{"formula": "Au₂In₄Sn", "sg": "I4mm", "xc": "r2SCAN", "volume [Å³ per atom]": 23.3}
{"formula": "Ag₃TeSe₄", "sg": "Cmmm", "case": "under uniaxial strain of -1% in the [001] direction", "xc": "PBEsol", "volume [Å³ per atom]": 21.2}
{"formula": "LaNiAl", "sg": "C2/m", "xc": "MACE-MPA-0 (machine-learned potential)", "volume [Å³ per atom]": 21.1}
{"formula": "Sc₈SnPb₃N₂", "sg": "Amm2", "xc": "PET-OMat-S (machine-learned potential)", "volume [Å³ per atom]": 21.1}
{"formula": "ScHfZr₂N₄", "sg": "P2/m", "xc": "PBEsol", "volume [Å³ per atom]": 11.5}
{"formula": "SrCu₃Si₄O₁₂", "sg": "Im3̄", "xc": "PBEsol", "volume [Å³ per atom]": 8.6}
{"formula": "n = 3 Ruddlesden–Popper Sr₄Ti₃O₁₀", "case": "at 9 GPa", "xc": "PET-MAD-S 1.6 (machine-learned potential)", "volume [Å³ per atom]": 12.0}
{"formula": "Ga₂Te₂ClBr", "sg": "P1", "case": "atomic ordering with P1 symmetry", "xc": "r²SCAN+D3(BJ)", "volume [Å³ per atom]": 32.1}
{"formula": "CuAgP₂N₄", "sg": "I4̄", "xc": "SOGGA", "volume [Å³ per atom]": 10.1}
{"formula": "C₈H₉N₃O₂Se₂", "sg": "P1̄", "xc": "BEEF-vdW", "volume [Å³ per atom]": 12.1}
{"formula": "SnSi₂", "sg": "Pmna", "case": "under uniaxial strain of +1% in the [010] direction", "xc": "GFN1-xTB (tight binding)", "volume [Å³ per atom]": 25.0}
{"formula": "hexalithium uranate", "sg": "R3̄m", "case": "under biaxial strain of +1% in the (0001) plane", "xc": "PBEsol", "volume [Å³ per atom]": 11.6, "lab value": "unstrained Li6UO6 (R-3m): volume 11.35 Å³/atom (diffraction)"}
{"formula": "ZrFe₆P₄", "sg": "P6̄m2", "xc": "SevenNet-0 (machine-learned potential)", "volume [Å³ per atom]": 11.4}
{"formula": "orthorhombic CaZrO3", "sg": "Pnma", "case": "+1.6% uniaxial strain along [010]", "xc": "rigid-ion Morse (force field)", "volume [Å³ per atom]": 13.0, "lab value": "unstrained CaZrO3 (Pnma): volume 12.87 Å³/atom (diffraction)"}
{"formula": "rosiaite-type nickel antimonate", "case": "at 3 GPa", "xc": "r2SCAN", "volume [Å³ per atom]": 11.1}
{"formula": "ordered In₀.₂₅Al₀.₇₅Te", "sg": "P6₃mc", "xc": "MACE-MPA-0+D3(BJ) (machine-learned potential)", "volume [Å³ per atom]": 31.6}